DFT results

PET-MAD-S 1.6 (machine-learned potential) gives Cs2PtI6 (Fm-3m) an enthalpy of formation of -1.1 eV/atom.

GGA-PBE predicts that ordered Sc0.5In0.5N (P4/mmm, no. 123) has a Hill shear modulus of 111.4 GPa, a Hill Young's modulus EH of 276.5 GPa, an elastic stiffness c11 of 354.5 GPa, an elastic stiffness c12 of 67.29 GPa, an elastic stiffness c13 of 120.1 GPa and an elastic stiffness c33 of 275.3 GPa.

GGA-PBEsol predicts that Au (I4/mmm) (under +1.6% of biaxial strain in the (001) plane) has a unit-cell edge length a of 2.931 Å and a c-axis lattice parameter of 3.960 Å.

As measured, CrB4 (Immm) has a = 2.866, b = 4.744, c = 5.477 Å (diffraction, on the paper's own axes). As measured, CrB4 (Pnnm) has a density of 4.25 g/cm³ (theoretical density). LDA predicts that CrB4 (Immm, no. 71) has a unit-cell edge length a of 2.807 Å, a unit cell dimension b of 4.675 Å, a c-axis lattice parameter of 5.423 Å, a density of 4.444 g cm⁻³, a mean NN distance of 1.781 Å and a min. internuclear distance of 1.709 Å.

r2SCAN+D4 predicts that AgTeSe2 (I4/mmm, no. 139) (remark: doubtful) has a N(E) within ~0.4 eV of EF of 0.460 states/eV per atom.

GGA-PBE predicts that CoAl6 (C2/m, no. 12) has an incompressibility of 89 GPa.

As measured, HfSiO4 (amorphous) has a band gap of 6.0 eV. HSE06@PBE predicts that HfSiO4 (P63mc, no. 186) has a theoretical E_gap of 6.4 eV.

Stillinger-Weber (force field) predicts that ordered Cd0.75Zn0.25Se (P3m1, no. 156) has an atomic volume of 26 Å^3/atom.

When GeO2 (rutile, P42/mnm) is measured, the band gap is 4.68 eV (10 K, optical absorption). HSE gives beta-quartz GeO2 a theoretical E_gap of 5.2 eV.

r²SCAN gives CoAgCu2(11-20) (P-6m2, no. 187) (5.2-Å-thick slab) a magnetization M of 0.5 μ_B/atom.

GGA-PBEsol predicts that a neutral V_Sn center (6-fold site) in ordered Sn1.5Ge0.5SiN4 (Imm2, no. 44) (supercell of 28 atoms) (remark: doubtful: the moment doesn't fit the electron count, so bands are partly filled on this k-mesh) has a theoretical HOMO-LUMO energy gap ΔEHL of 0.000 eV and a theoretical largest Eg near the Fermi energy of 0.451 eV.

LDA predicts that a neutral H interstitial in NbN (I41md) (36-atom cell, N-rich) (remark: doubtful: it includes the strain energy of another functional's geometry) has an energy of formation of 0.9 eV.

PBE+D3(BJ) gives a neutral Te_i center in t-Te (27-atom supercell, referenced to the pure elements) (remark: doubtful) an energy of formation of 2.2 eV.

vdW-DF-cx predicts that an Al_Ge center in GeSiCSn (P63mc, no. 186) (sublattice concentration 1/8) has a N(E) within ~0.4 eV of EF of 0.103 states/eV per atom.

In the lab, bulk MgSe (zinc blende, F-43m) shows a band gap of 4.05 eV (300 K). rSCAN predicts that rock-salt MgSe(001) (Fm-3m, no. 225) (8.2-Å-thick slab) has a theoretical minimum direct band gap of 2.965 eV.

GGA-PBE predicts that ordered Hf0.5Ti0.5N (Pmmm, no. 47) (biaxial ε∥ = +0.5% in (100) ∥ {110}_cubic) has a N(E) within ~0.4 eV of EF of 0.390 states/eV per atom.